First-principles data

NiAs-type MgTe (No. 194); GGA-PBEsol; V/N: 26 A^3/atom; vs measured: MgTe (P63mc): volume 33.00 Å³/atom (diffraction)
SiSeS (Pna21); r²SCAN; V/N: 24 A^3/atom
Ca2CdO2Cl2 (C2/m); HSE; V/N: 20 A^3/atom
monoclinic Ca3O8Sc4 (No. 12); r²SCAN; V/N: 12 A^3/atom
rhombohedral AlLiP2S6 (No. 146); HSE06+D3; V/N: 18 A^3/atom
SrGa2O4 (Pnma); r²SCAN; V/N: 11 A^3/atom; vs measured: SrGa2O4 (P21/c): volume 14.42 Å³/atom (diffraction)
LaTaO4 (Pbca); r²SCAN; V/N: 14 A^3/atom; vs measured: volume 13.66 Å³/atom (diffraction)
orthorhombic CoSbSe (No. 29); r²SCAN; V/N: 18 A^3/atom
trigonal ordered Hf2Te0.5S0.5 (No. 164), no spin; r²SCAN; V/N: 21 A^3/atom
Pt2Ag5H4 (I4/mmm); r2SCAN+D4; V/N: 13 A^3/atom
tetragonal BaFeO3 (No. 139); r²SCAN; V/N: 12 A^3/atom; vs measured: BaFeO3 (R3m): volume 13.08 Å³/atom (293 K, diffraction)
orthorhombic In4MoSe10Ta4 (No. 38); rev-vdW-DF2; V/N: 23 A^3/atom
B-type Lu2O3; r²SCAN; V/N: 13 A^3/atom; vs measured: Lu2O3 (I213): volume 13.94 Å³/atom (diffraction)
tetragonal Co3Fe (No. 123); r²SCAN; V/N: 11 A^3/atom
monoclinic As3IrSi3 (No. 4); r²SCAN; V/N: 19 A^3/atom
rhombohedral HfO3Sn (No. 167), no spin; HSE; V/N: 14 A^3/atom
tetragonal GeO8TiZr2 (No. 121); r²SCAN; V/N: 10 A^3/atom
P4Se3 (Pnma); r2SCAN+rVV10; V/N: 28 A^3/atom
hexagonal BeLiSb (No. 186); r2SCAN+rVV10; V/N: 17 A^3/atom; vs measured: volume 16.78 Å³/atom (diffraction)
tetragonal Cl2Cs2F2Pb (No. 139); r2SCAN+rVV10; V/N: 29 A^3/atom
monoclinic Ca2CrNbO6 (No. 14); r2SCAN+U; V/N: 11 A^3/atom
trigonal CuIrLiRhSn2Zr2 (No. 156); r2SCAN+rVV10; V/N: 18 A^3/atom
cubic NbO3Tl (No. 227); r2SCANh; V/N: 15 A^3/atom
orthorhombic AuInTe4Zn2 (No. 31); r²SCAN; V/N: 31 A^3/atom